HfZrSe4(11-20) slab in R-3m, slab thickness = 9.9 Å
functional: MACE-MPA-0 (machine-learned potential)
surface energy: -0.08 J/m2

BiSbTe3 in R3m, sheet, 3 layers
functional: r²SCAN+D4
remark: doubtful
electron affinity: 4.38 eV

cubic GaN
functional: r2SCAN
volume: 11.4 Å³/atom
measured: GaN (P63mc): volume 11.52 Å³/atom (diffraction)

Na4SnO4 in P-1, neutral oxygen vacancy defect (VO) (site 3 of 4), 36-atom simulation cell, with respect to the elemental phases
functional: RPBE
remark: doubtful: it includes the strain energy of another functional's geometry
formation energy: 2.92 eV

ZrTiCS(11-20) slab in R3m, slab thickness = 5.0 Å
functional: PBE
surface energy: 1.92 J/m2

CoNiB2(110) slab in Amm2, slab thickness = 5.2 Å
functional: PBE
remark: doubtful: it includes the strain energy of another functional's geometry
surface energy: 1.84 J/m2

zinc-blende BP, neutral boron on the phosphorus site (BP), cell size N_atoms = 54
functional: PBEsol+D3(BJ)
net spin moment of the cell: 0.000 μB
largest spin moment on one atom: 0.000 μB

NiSb2, (100) slab, ca. 10 Å thick, outermost antimony exchanged for lead
functional: PBE
mean distance to the nearest neighbour: 2.516 Å
height between the outermost atoms: 10.33 Å
distance from a replaced site to the nearest atom of the rest of the film: 2.619 Å